formula, space group, measured, method, remark, cell volume per atom [Å³ per atom]
Al₂Sc₂ZnMgO₈, "Imm2, #44", -, SevenNet-l3i5 (machine-learned potential), -, 11
Si₂GeC, "P6₃mc, #186", -, SevenNet-0 (machine-learned potential), doubtful: it relaxed to a cell whose proportions differ from the given one's by over 8%, 15
HfZrNbN3, P21/m, -, MACE-MPA-0 (machine-learned potential), -, 12
WGeSi, Cmmm, -, PET-OMAD-S (machine-learned potential), -, 14
IrNi₃, "Pm3̄m, #221", -, PBE, -, 12
Hf4CN3, Pm-3m, -, PET-OMat-S (machine-learned potential), -, 12
LiSiNO, "Pca2₁, #29", -, CHGNet 0.3.0 (machine-learned potential), -, 10
theta-tantalum(III) nitride, "P6̄m2, #187", volume 10.78 Å³/atom (diffraction), PBEsol, -, 11
W2Mo2S5Se3, Cm, -, SevenNet-0+D3(BJ) (machine-learned potential), -, 18
zinc tin trioxide, "C2/m, #12", -, SevenNet-0 (machine-learned potential), -, 13
AlGaInAs₃, "P3m1, #156", -, SevenNet-l3i5 (machine-learned potential), -, 26
InAlGa₆P₈, "Pm, #6", -, GFN1-xTB (tight binding), -, 23
Zn₅Cd₃S₈, "Pm, #6", -, LDA, -, 21
zinc-blende InP, F-43m, volume 25.03 Å³/atom (diffraction), PET-MAD-S 1.6+D3(BJ) (machine-learned potential), -, 25
hexagonal close-packed iridium, -, Ir (Fm-3m): volume 14.15 Å³/atom (diffraction), CHGNet 0.3.0 (machine-learned potential), -, 15
Mg₄Se₃S, "Pm3̄m, #221", -, PBE, -, 20